DFT results

SiGe7 (R3m), V_Ge[0] defect (site 3 of 3), Si-rich chemical potentials, 32 atoms per supercell, biaxial ε∥ = +1.6% in (111) | SevenNet-l3i5 (machine-learned potential) | E_f: 1.87 eV
Sr3CaMg8 (P3m1) | PBEsol | E_f: -0.10 eV/atom
HgGeSe2 (Pmn2_1), (100) slab, film thickness 7.8 Å | r2SCAN | E_vac − E_CBM: 5.06 eV
MoWO6 (Pm), isolated sheet, 2-layer-thick film | vdW-DF (remark: doubtful) | valence band maximum below the vacuum level: 7.64 eV
rutile germania (P4_2/mnm), V_O[0] defect, O-rich limit, 24-atom supercell | PBE (remark: doubtful: it includes the strain energy of another functional's geometry) | E_f: 4.05 eV
BaSrScTaO6 (F-43m) | HSE06 (remark: doubtful: it includes the strain energy of another functional's geometry) | mixing enthalpy with respect to Fm-3m Ba2ScTaO6 and Fm-3m Sr2ScTaO6: 4.950 meV per atom
Ga3Se2S, isolated sheet | HSE06@PBE | E_vac − E_CBM: 3.34 eV
wurtzite InN (P63mc), As substituting for N, 1 in 18 | r2SCAN | a-axis lattice constant: 3.587 Å | lattice parameter c: 5.809 Å | mean dopant-site bond length (CN = 4): 2.500 Å | ΔV/V (per-atom volumes): 3.501 %
CdMgTeSe (I2_12_12_1) | PET-OMat-S (machine-learned potential) | polycrystalline transverse sound velocity: 1.776 km/s | Debye temperature from elastic constants: 187.4 K
MoWS2Te2 (P3m1), Sb_S defect (next to 3 Mo), doped with 25% antimony | PBE+D3(BJ) | a-axis lattice constant: 3.319 Å | lattice parameter c: 13.21 Å | mean dopant-site bond length (CN = 3): 2.824 Å | ΔV/V (per-atom volumes): 3.253 %
Al2Li3 (R-3m), (0001) slab, film thickness 4.7 Å | LDA | workfunction: 2.34 eV
fcc cobalt | PBE | average volume per atom: 10.8 Å3/atom [measured: volume = 11.13 Å³/atom (diffraction)]